{"formula": "SnMnTl2I6", "sg": "No. 146", "xc": "DFT-HSE06", "computed electronic band gap [eV]": 2.55}
{"formula": "IrSr2RbO5", "sg": "No. 71", "xc": "DFT-HSE06", "computed electronic band gap [eV]": 1.36}
{"formula": "Sc5P4O", "sg": "No. 79", "xc": "DFT-r2SCAN", "computed electronic band gap [eV]": 0.00}
{"formula": "CrFe3Zn2O8", "sg": "No. 166", "xc": "DFT-HSE06", "computed electronic band gap [eV]": 2.87}
{"formula": "KCeAgTe3", "sg": "P21/m", "xc": "r2SCAN+rVV10", "computed electronic band gap [eV]": 0.23}
{"formula": "Ba2Sr3Ca2", "sg": "C2/m", "xc": "DFT-r2SCAN", "computed electronic band gap [eV]": 0.00}
{"formula": "In8PtLa2", "sg": "No. 123", "xc": "DFT-r2SCAN", "computed electronic band gap [eV]": 0.00}
{"formula": "Na3PdRh3O8", "sg": "R-3m", "xc": "DFT-r2SCAN", "computed electronic band gap [eV]": 0.93}
{"formula": "UY2Ca3N6", "sg": "No. 12", "xc": "DFT-HSE06", "computed electronic band gap [eV]": 2.78}
{"formula": "LaB2O4Cl", "sg": "No. 2", "xc": "DFT-HSE06", "computed electronic band gap [eV]": 6.66}
{"formula": "ZnLiP", "sg": "No. 216", "xc": "GW (G0W0 from r2SCAN)", "computed electronic band gap [eV]": 2.08, "observed": "band gap 2.04 eV (direct)"}
{"formula": "AuAg2Ba8N", "sg": "No. 10", "xc": "DFT-r2SCAN", "computed electronic band gap [eV]": 0.00}
{"formula": "YPmK2O4", "sg": "No. 10", "xc": "DFT-HSE06", "remark": "4f levels left out", "computed electronic band gap [eV]": 5.32}
{"formula": "BiAgCsCl6", "sg": "No. 5", "xc": "DFT-HSE06", "computed electronic band gap [eV]": 1.60}
{"formula": "Mg5Sn6", "sg": "C2/m", "xc": "DFT-r2SCAN", "computed electronic band gap [eV]": 0.00}
{"formula": "Tl6Br5F", "sg": "No. 12", "xc": "DFT-HSE06", "computed electronic band gap [eV]": 2.43}
{"formula": "Ca2YBiO6", "sg": "R-3", "xc": "DFT-HSE06", "computed electronic band gap [eV]": 3.95}
{"formula": "Zn3HfSc2", "sg": "No. 123", "xc": "DFT-r2SCAN", "computed electronic band gap [eV]": 0.00}
{"formula": "PtS2O8", "sg": "No. 12", "xc": "DFT-HSE06", "computed electronic band gap [eV]": 3.63}
{"formula": "FeCoS3", "sg": "No. 36", "xc": "DFT-HSE06", "computed electronic band gap [eV]": 0.05}
{"formula": "C5H4CdN10", "sg": "No. 2", "xc": "DFT-HSE06", "computed electronic band gap [eV]": 3.62}
{"formula": "V2Zn3O8", "sg": "No. 15", "xc": "DFT-HSE06", "computed electronic band gap [eV]": 4.61, "observed": "V2Zn3O8 (Cmce): band gap 2.96 eV (powder, UV-vis absorption edge with integrating sphere)"}
{"formula": "C4H7N3O4S", "sg": "No. 14", "xc": "DFT-HSE06", "computed electronic band gap [eV]": 4.05}
{"formula": "LaMg6Ge2", "sg": "P4/mmm", "xc": "DFT-r2SCAN", "computed electronic band gap [eV]": 0.00}